{"formula": "VSc2S4Cl2", "sg": "I4/mmm", "xc": "PET-OMat-S (machine-learned potential)", "remark": "without LO-TO splitting", "highest zone-center phonon frequency [cm-1]": 378}
{"formula": "1T-tantalum(IV) selenide", "xc": "LDA", "lowest optical phonon at the zone centre (negative if imaginary) [cm⁻¹]": 159.9}
{"formula": "Al5InAs6", "sg": "P3m1", "xc": "MS2", "hole mass (harmonic mean over directions) [m_e]": 0.293}
{"formula": "fluorite-type Al2Cu", "sg": "Fm-3m", "xc": "rSCAN", "density of states within about 0.2 eV of the Fermi level [states/eV per atom]": 0.269, "mean Fermi velocity [10⁵ m/s]": 11.88}
{"formula": "PbLi2GeS4", "sg": "C2/m", "xc": "PBEsol", "remark": "doubtful: it includes the strain energy of another functional's geometry", "formation energy [eV/atom]": -0.68}
{"formula": "3C-aluminium nitride", "case": "(111)-plane biaxial strain: +2%, cell clamped out of plane", "xc": "HSE06", "calculated smallest direct gap [eV]": 5.215, "experimental value": "AlN (F-43m): smallest direct gap 5.93 eV (film, spectroscopic ellipsometry)"}
{"formula": "ZnYSi", "sg": "P-62m", "xc": "PET-OMat-S (machine-learned potential)", "formation energy [eV/atom]": -0.56}
{"formula": "IrTi5Hf2Si8", "sg": "Pm", "case": "(010)-plane biaxial strain: +3.6%", "xc": "PBE", "density of states within about 0.4 eV of the Fermi level [states/eV per atom]": 0.526}
{"formula": "Ga3In4P2As5", "sg": "R3m", "case": "(0001)-plane biaxial strain: +2.4%, cell clamped out of plane", "xc": "PBE", "mean distance to the nearest neighbour [Å]": 2.568, "shortest distance from Ga to its first shell of neighbours [Å]": 2.501, "longest distance from Ga to its first shell of neighbours [Å]": 2.598}
{"formula": "gallium(III) antimonide", "sg": "P6_3/mmc", "xc": "PBE", "volume [Å³/atom]": 24.6}
{"formula": "Pb3La5Br", "sg": "P6_3/mcm", "xc": "PET-OMat-S (machine-learned potential)", "elastic constant C44 [GPa]": 24.91, "Poisson's ratio (Hill average)": 0.270, "longitudinal speed of sound in a polycrystal [km/s]": 3.200, "transverse speed of sound in a polycrystal [km/s]": 1.797, "elastic Debye temperature [K]": 186.3}
{"formula": "Nb6CN2", "sg": "P-3m1", "xc": "MACE-MPA-0 (machine-learned potential)", "lowest optical phonon at the zone centre (negative if imaginary) [cm⁻¹]": 39.04}
{"formula": "SnZrCa2O6", "sg": "Fm-3m", "xc": "B3LYP", "calculated smallest direct gap [eV]": 5.800}
{"formula": "GaInScN3", "sg": "Imm2", "xc": "LDA", "remark": "doubtful: it includes the strain energy of another functional's geometry", "formation energy [eV/atom]": -0.91}
{"formula": "2H-zinc(II) sulfide", "xc": "PBEsol+D3(BJ)", "volume [Å³/atom]": 18.7, "experimental value": "volume 19.81 Å³/atom (diffraction)"}
{"formula": "SrSi6N8", "sg": "Imm2", "case": "ε = -4.5% along [001], all other strain components zero", "xc": "r2SCAN", "uniaxial stress, positive in tension [GPa]": -18.20}
{"formula": "Ga5P2As2Sb", "sg": "R3m", "case": "(10-10)-plane biaxial strain: -1.6%", "xc": "GFN1-xTB (tight binding)", "volume [Å³/atom]": 23.8}
{"formula": "YSbTe4", "sg": "P-6m2", "xc": "PBE", "calculated band gap [eV]": 0.00}
{"formula": "Pb4SSeTe2", "sg": "Pmm2", "xc": "PBE", "volume [Å³/atom]": 31.9}
{"formula": "AlBN2", "sg": "P3m1", "xc": "PBEsol", "remark": "without LO-TO splitting", "highest zone-center phonon frequency [cm-1]": 1019}
{"formula": "SnSrI2", "sg": "P-3m1", "xc": "PBEsol", "calculated band gap [eV]": 0.00}
{"formula": "AlIn2GaO6", "sg": "R3", "xc": "PBE0", "calculated smallest direct gap [eV]": 4.319}
{"formula": "AlNiCoMn", "sg": "P4mm", "xc": "PBEsol", "net magnetic moment [μB/atom]": 1.13, "experimental value": "AlNiCoMn (alloy, Pm-3m): saturation moment per atom 1.17 μB (0 K, VSM at 1.5 T)"}
{"formula": "2H-CuInO2", "sg": "P63/mmc", "case": "-2% biaxial strain in the (0001) plane", "xc": "PET-OMAD-S (machine-learned potential)", "remark": "without LO-TO splitting", "highest zone-center phonon frequency [cm-1]": 708, "experimental value": "unstrained CuInO2 (3-layer polytype, R-3m): highest zone-centre phonon 678 cm⁻¹ (powder, Raman)"}
{"formula": "C15 V2Zr", "xc": "PBEsol", "formation energy [eV/atom]": 0.04}
{"formula": "face-centered cubic elemental ruthenium", "xc": "PBEsol", "density of states within about 0.2 eV of the Fermi level [states/eV per atom]": 1.053, "mean Fermi velocity [10⁵ m/s]": 6.968, "shear modulus (Hill average) [GPa]": 210.5, "Young's modulus (Hill average) [GPa]": 523.4, "elastic constant C11 [GPa]": 527.1, "elastic constant C12 [GPa]": 246.2, "experimental value": "Ru (P63/mmc): Young's modulus 413.7 GPa (polycrystal, 293 K); Ru (hcp, P63/mmc): shear modulus 173 GPa"}
{"formula": "HgPbS2", "sg": "P4/mmm", "xc": "r2SCAN", "remark": "doubtful: it includes the strain energy of another functional's geometry", "formation energy [eV/atom]": -0.32}
{"formula": "TiHfMgSrO6", "sg": "F-43m", "xc": "PBEsol", "lattice constant a [Å]": 7.907, "density [g/cm³]": 5.835, "mean distance to the nearest neighbour [Å]": 2.110, "shortest distance from O to its first shell of neighbours [Å]": 1.926, "longest distance from O to its first shell of neighbours [Å]": 2.028}
{"formula": "ordered Hf0.5Ti0.5C", "sg": "P4/mmm", "xc": "PET-OMat-S (machine-learned potential)", "bulk modulus [GPa]": 233}
{"formula": "purple plague (AuAl2)", "sg": "Fm-3m", "xc": "CHGNet 0.3.0 (machine-learned potential)", "shear modulus (Hill average) [GPa]": 4.81, "Young's modulus (Hill average) [GPa]": 14.22, "elastic constant C11 [GPa]": 113.0, "elastic constant C12 [GPa]": 101.4, "elastic constant C44 [GPa]": 4.25, "Poisson's ratio (Hill average)": 0.477}
{"formula": "MoWS2Se2", "sg": "P-6m2", "xc": "GFN1-xTB (tight binding)", "bulk modulus [GPa]": 54}
{"formula": "AlGa2N3", "sg": "P3m1", "xc": "PBEsol", "volume [Å³/atom]": 11.1}